Simulation summary

DFT (PBEsol) gives Bi3 Ga1 Hf2 (space group P-4m2, No. 115) (-4.5% biaxial strain in (001), no Poisson relaxation) a wavenumber of the lowest-lying optical phonon at the Brillouin zone centre (negative if imaginary) of 70.95 cm-1. DFT (PBEsol) predicts that Mg3 O8 Sn1 Zn3 (space group C2/m, No. 12) (using the Mg₃Zn₃GeO₈ cell parameters) has a static relative permittivity of 12.9. PET-OMat-S (machine-learned potential) predicts that NbW (space group Fd-3m) (-2% uniaxial strain along [001]) (remark: without LO-TO splitting) has a highest optical phonon frequency at Γ of 246 cm-1. DD-RSH-CAM gives orthorhombic germanium monosulfide (shear strain of +3% between the [010] and [100] directions) a computed min. direct gap of 1.773 eV. In the lab, unstrained GeS (Pnma) shows a smallest direct gap of 1.6 eV (single crystal, room-temperature absorption). r2SCAN+D3(BJ) predicts that Al3 Ga5 Se7 Te1 (space group P3m1, No. 156) ((0001) in-plane biaxial strain of -2.25%) has a strain-induced change in total energy of 10.15 meV atom⁻¹ and a direction-averaged in-plane stress σip (positive for tension) of -2.957 GPa. HSE06 hybrid DFT gives La1 Ni2 Sc1 Sn2 (space group P-3m1, No. 164) (3 GPa) a DOS near EF (about ±0.2 eV) of 0.304 states/eV per atom. MACE-MPA-0 (machine-learned potential) gives K1 Mg4 Sr1 (space group F-43m, No. 216) a polycrystalline longitudinal sound velocity of 4.395 km s⁻¹, a transverse sound velocity vt of the polycrystalline aggregate of 2.520 km s⁻¹ and an elastic Debye temperature θD of 261.5 K. vdW-DF3-opt1 gives Ag2 Pt2 Zn1 (space group I4/mmm, No. 139) a ΔEf of -0.24 eV atom⁻¹. PET-OMAD-S (machine-learned potential) gives H2 N1 Na1 (space group Cm, No. 8) an atomic volume of 9.6 Å^3/atom. In experiments on H2 N1 Na1 (Fddd), the volume is 11.79 Å³/atom (diffraction). DFT (PBEsol) gives InGa3Al3P7 (space group R3m) (remark: without LO-TO splitting) a highest optical phonon frequency at Γ of 464 cm-1. r2SCANh gives Mg3 O4 Zn1 (space group Pm-3m, No. 221) (uniaxial strain ε = -3% along [111]) a computed min. direct gap of 5.170 eV. DFT-LDA predicts that Cl4 F2 Ge1 K2 (space group I4/mmm, No. 139) has a wavenumber of the lowest-lying optical phonon at the Brillouin zone centre (negative if imaginary) of -65.00 cm-1. r2SCAN meta-GGA predicts that Ge1 Si2 Sn1 (space group R3m, No. 160) ((0001) in-plane biaxial strain of +1.6%) has an atomic volume of 24.7 Å^3/atom. DFT-LDA predicts that H2AsPZrO6 (space group P3m1) has a ΔEf of -2.06 eV atom⁻¹. DFT (PBEsol) gives Ge1 Hf3 Mg2 O10 (space group Cm, No. 8) a shear modulus (VRH average) of 65.14 GPa, a VRH Young's modulus of 171.4 GPa, a highest Gamma-point phonon wavenumber of the calculated cell of 749.8 cm-1, an alloy formation enthalpy from the Cmcm parent compounds MgGe₂O₅ and MgHf₂O₅ of 25.84 meV atom⁻¹, a Poisson's ratio (Voigt–Reuss–Hill average) of 0.315 and a polycrystalline longitudinal sound velocity of 5.997 km s⁻¹. r2SCAN meta-GGA gives Au2 Ga1 Mn1 (space group Fm-3m, No. 225) (uniaxial strain ε = -1.2% along [110]) an atomic volume of 16.4 Å^3/atom.